PBEsol gives Al [I4/mmm] (remark: doubtful) a volume of 18.3 Å^3/atom. When Al (Fm-3m) is measured, the volume is 16.41 Å³/atom (diffraction). PET-MAD-S 1.6 (machine-learned potential) gives Li₂BiNbO₆ [No. 148] (-1% isotropic strain within the (0001) plane) a volume of 11.0 Å^3/atom. MACE-MPA-0 (machine-learned potential) gives Nb₃CO₂ [No. 164] a volume of 11.3 Å^3/atom. PET-OMat-S (machine-learned potential) gives Hf₃NbO₈ [No. 115] (-2% isotropic strain within the (001) plane) a volume of 10.8 Å^3/atom. LAK predicts that β-CoGa (-4.5% isotropic strain within the (001) plane) has a volume of 11.7 Å^3/atom. Measurements on unstrained CoGa (Pm-3m) find a volume of 11.92 Å³/atom (diffraction). PBE gives InGaSb₂ [No. 156] a volume of 33.3 Å^3/atom. PET-OMat-S (machine-learned potential) gives Cu3Al [Pmmn] (-2% biaxial strain in the (001) plane) a volume of 12.1 Å^3/atom. GFN1-xTB (tight binding) predicts that In₅P₂As₃ [No. 44] has a volume of 27.4 Å^3/atom. r²SCAN+rVV10 predicts that Sb₂Se₂Te [No. 166] (+2% isotropic strain within the (0001) plane) has a volume of 29.4 Å^3/atom. Experimentally, unstrained Sb2Se2Te (R3m) has a volume of 28.79 Å³/atom (diffraction). PET-OMAD-S (machine-learned potential) predicts that Ag₂PbSnTe₄ [No. 82] has a volume of 35.7 Å^3/atom. r²SCAN gives γ-LiV₂O₅ a volume of 11.7 Å^3/atom. In the lab, it shows a volume of 11.66 Å³/atom (diffraction). MACE-MPA-0 (machine-learned potential) predicts that Ba₂HfZrO₆ [No. 123] (under 1.5 GPa pressure) has a volume of 15.0 Å^3/atom. revPBE gives SrFBr [No. 194] a volume of 24.8 Å^3/atom. LDA predicts that In₃GaTe₄ [No. 156] (+1% isotropic strain within the (0001) plane) has a volume of 33.6 Å^3/atom. PBE+D3 gives B₂NP [No. 187] (under 3 GPa pressure) a volume of 11.6 Å^3/atom. rev-vdW-DF2 predicts that Pb₄SiC₃ [No. 156] has a volume of 21.0 Å^3/atom. SevenNet-l3i5 (machine-learned potential) predicts that Ho₃ScN₄ [No. 221] (remark: not the ground state) has a volume of 13.9 Å^3/atom. rev-vdW-DF2 predicts that W₄S₃Se₄Te [No. 8] (uniaxially strained by -1.6% along [010]) has a volume of 20.1 Å^3/atom. MACE-MPA-0+D3(BJ) (machine-learned potential) gives zirconium titanate [No. 119] (-3% isotropic strain within the (001) plane) a volume of 12.9 Å^3/atom. PET-OMAD-S (machine-learned potential) gives SnCP2H5I3 [Amm2] (remark: doubtful: it relaxed to a cell whose proportions differ from the given one's by over 8%) a volume of 22.7 Å^3/atom. SevenNet-0 (machine-learned potential) predicts that AuAlAsBr [R3m] has a volume of 26.2 Å^3/atom. rSCAN predicts that SrAl2B2S7 [R32] has a volume of 26.7 Å^3/atom. PBE+D4 gives cuprite red copper oxide a volume of 12.9 Å^3/atom. When it is measured, the volume is 12.97 Å³/atom (diffraction). CHGNet 0.3.0 (machine-learned potential) gives Al₂AsSb [No. 160] a volume of 26.3 Å^3/atom.